{"formula": "ScIn2GaO6", "sg": "No. 146", "case": "(0001) biaxial strain, ε = +1%", "xc": "MACE-MPA-0 (machine-learned potential)", "V/N [Å³/atom]": 12.2}
{"formula": "Ru3Co2Ga5", "sg": "No. 166", "case": "(0001) biaxial strain, ε = +3%", "xc": "DFT-PBE", "V/N [Å³/atom]": 13.7}
{"formula": "Na3Zr3In2C2", "sg": "No. 115", "xc": "MACE-MPA-0 (machine-learned potential)", "V/N [Å³/atom]": 20.2}
{"formula": "CaZn3O4", "sg": "No. 121", "case": "uniaxial [100] strain of +1%", "xc": "DFT-PBEsol", "V/N [Å³/atom]": 13.0}
{"formula": "MgSnS2", "sg": "No. 123", "xc": "DFT-PBE", "V/N [Å³/atom]": 21.8}
{"formula": "ordered Sn0.125Ge0.75Si0.125", "sg": "No. 156", "case": "uniaxial [0001] strain of +1.5%", "xc": "GFN1-xTB (tight binding)", "V/N [Å³/atom]": 25.1}
{"formula": "PdNi6AgIn4", "sg": "Pmm2", "case": "+2.25% biaxial strain in the (001) plane", "xc": "DFT-PBE", "V/N [Å³/atom]": 17.4}
{"formula": "GeSb2S4", "sg": "R3m", "xc": "rev-vdW-DF2", "V/N [Å³/atom]": 23.2}
{"formula": "Ca3NAs", "sg": "No. 62", "case": "(010) biaxial strain, ε = +1%", "lab value": "unstrained Ca3NAs (Pnma): volume = 21.59 Å³/atom (diffraction)", "xc": "DFT-PBEsol", "V/N [Å³/atom]": 21.2}
{"formula": "Sr4PtO6", "sg": "R-3c", "case": "-1% uniaxial strain along [1-100]", "lab value": "unstrained Sr4PtO6 (R-3c): volume = 14.81 Å³/atom (diffraction)", "xc": "SevenNet-0 (machine-learned potential)", "V/N [Å³/atom]": 15.3}
{"formula": "Cd4S3Te", "sg": "P3m1", "case": "-2.4% biaxial strain in the (0001) plane", "xc": "DFT-PBEsol", "V/N [Å³/atom]": 26.2}
{"formula": "SrTiO3", "sg": "No. 99", "case": "(001) biaxial strain, ε = +1.6%", "lab value": "unstrained SrTiO3 (Pm-3m): volume = 11.91 Å³/atom (diffraction)", "xc": "rigid-ion Morse (force field)", "V/N [Å³/atom]": 12.3}
{"formula": "PbCdTe2", "sg": "No. 166", "case": "uniaxial [0001] strain of +2.4%", "xc": "DFT (LDA)", "V/N [Å³/atom]": 29.3}
{"formula": "Cd2ZnSSe2", "sg": "Cm", "xc": "SevenNet-0 (machine-learned potential)", "V/N [Å³/atom]": 26.5}
{"formula": "LiRuN", "sg": "No. 186", "case": "(0001) biaxial strain, ε = +0.8%", "xc": "SevenNet-0 (machine-learned potential)", "V/N [Å³/atom]": 12.7}
{"formula": "face-centered cubic Pt", "lab value": "volume = 15.08 Å³/atom (diffraction)", "xc": "MS2", "V/N [Å³/atom]": 14.9}